{"compound": "BaMgAu2Ga", "space_group": "I-4m2", "method": "r2SCAN", "N(E) within ~0.2 eV of EF [states/eV per atom]": 0.507, "polarization-averaged intraband plasma energy [eV]": 4.611, "basal-plane Drude plasma energy ħω_p [eV]": 5.141, "Drude plasma energy ħω_p along the c axis [eV]": 3.304, "orientationally averaged ρλ figure of merit [10⁻¹⁶ Ω m²]": 15.87, "bulk resistivity × MFP, basal plane [10⁻¹⁶ Ω m²]": 12.76}
{"compound": "Ti4Si3GeTe4", "space_group": "I-42m, No. 121", "method": "LDA", "average volume per atom [Å^3/atom]": 17.9}
{"compound": "CsKAu2F8", "space_group": "Imm2, No. 44", "method": "r2SCAN", "⟨ε∞⟩": 2.468, "long-wavelength index of refraction (isotropic average)": 1.571}
{"compound": "MoW2Mn6Pt3", "space_group": "C2/m, No. 12", "method": "PBEsol", "formation enthalpy [eV/atom]": -0.14}
{"compound": "TaV2Ru", "space_group": "F-43m", "method": "PET-OMat-S (machine-learned potential)", "remark": "without LO-TO splitting", "highest Γ-point phonon frequency [cm^-1]": 268}
{"compound": "Sr2Au2ZnSi5", "space_group": "Amm2, No. 38", "method": "r2SCAN", "average volume per atom [Å^3/atom]": 19.7}
{"compound": "Ag2InBS4", "space_group": "I-4", "method": "PBEsol", "remark": "doubtful", "static k value": 11.1}
{"compound": "Cu2CdGeSe2S2", "space_group": "P1", "method": "M06", "computed direct band gap [eV]": 1.957}
{"compound": "SiGe3", "space_group": "R3m, No. 160", "system": "-3% biaxial strain in the (0001) plane", "method": "r2SCAN", "out-of-plane strain normal to (0001) [%]": 1.104}
{"compound": "CoCu2", "space_group": "C2/m, No. 12", "system": "on the lattice of IrCu2", "method": "PBEsol", "softest optical mode frequency at q = 0 (negative if unstable) [cm^-1]": 109.0}
{"compound": "TiCrC2", "space_group": "R3m", "method": "HSE06", "softest optical mode frequency at q = 0 (negative if unstable) [cm^-1]": 275.1}
{"compound": "CaRuCuSi2", "space_group": "I-4m2, No. 119", "method": "MACE-MPA-0 (machine-learned potential)", "average volume per atom [Å^3/atom]": 16.6}
{"compound": "Ca2CuAuZn4Sn2", "space_group": "Amm2", "method": "LDA", "computed energy band gap [eV]": 0.00}
{"compound": "Mg6Ag2Pd", "space_group": "P-3m1, No. 164", "system": "on the lattice of Mg6Rh2Pd", "method": "r2SCAN", "average nearest-neighbor distance [angstrom]": 2.696, "average Ag-site bond length (14 nearest neighbors) [angstrom]": 2.965}
{"compound": "rhombohedral barium bismuthate", "system": "+1.5% biaxial strain in the (11-20) plane", "method": "LDA", "average volume per atom [Å^3/atom]": 16.4, "expt.": "unstrained BaBiO3 (R-3): volume = 16.52 Å³/atom (diffraction)"}
{"compound": "hexagonal Sb2Te", "space_group": "P-3m1", "method": "r2SCAN+D3(BJ)", "softest optical mode frequency at q = 0 (negative if unstable) [cm^-1]": 24.22}
{"compound": "φ-AgIn2", "system": "at 2 GPa", "method": "HISS", "N(E) within ~0.2 eV of EF [states/eV per atom]": 0.293}
{"compound": "Cu2Bi2O2SSe", "space_group": "P4mm, No. 99", "system": "-1.2% uniaxial strain along [001]", "method": "MACE-MPA-0+D3(BJ) (machine-learned potential)", "strain energy [meV per atom]": 0.523, "uniaxial stress (tension positive) [GPa]": -0.848}
{"compound": "CsRbGeCl4", "space_group": "I4mm", "system": "+2% uniaxial strain along [110]", "method": "r2SCAN", "computed direct band gap [eV]": 1.757}
{"compound": "HfInTe2", "space_group": "R-3m, No. 166", "system": "on the lattice of HfInSe2", "method": "r2SCAN", "average nearest-neighbor distance [angstrom]": 2.820, "average Te-site bond length (3 nearest neighbors) [angstrom]": 2.789}
{"compound": "CdI2-type vanadium diiodide", "system": "-1.5% uniaxial strain along [1-100]", "method": "MACE-MPA-0+D3(BJ) (machine-learned potential)", "remark": "without LO-TO splitting", "highest Γ-point phonon frequency [cm^-1]": 215}
{"compound": "Ga4AlN4As", "space_group": "I-4m2, No. 119", "system": "at 20 GPa", "method": "PBEsol", "average volume per atom [Å^3/atom]": 11.7}
{"compound": "Sc3Hf2AlRh6", "space_group": "Immm", "method": "PBEsol", "remark": "doubtful: the cell and its end members may not have kept one structure", "E_mix (ref. ScHfRh2 and ScAlRh2, both Fm-3m) [meV per atom]": 17.15}
{"compound": "zinc telluride (ZnTe)", "system": "at 4 GPa", "method": "PBEsol", "average volume per atom [Å^3/atom]": 26.1, "expt.": "ZnTe (F-43m) at ambient pressure: volume = 28.22 Å³/atom (diffraction)"}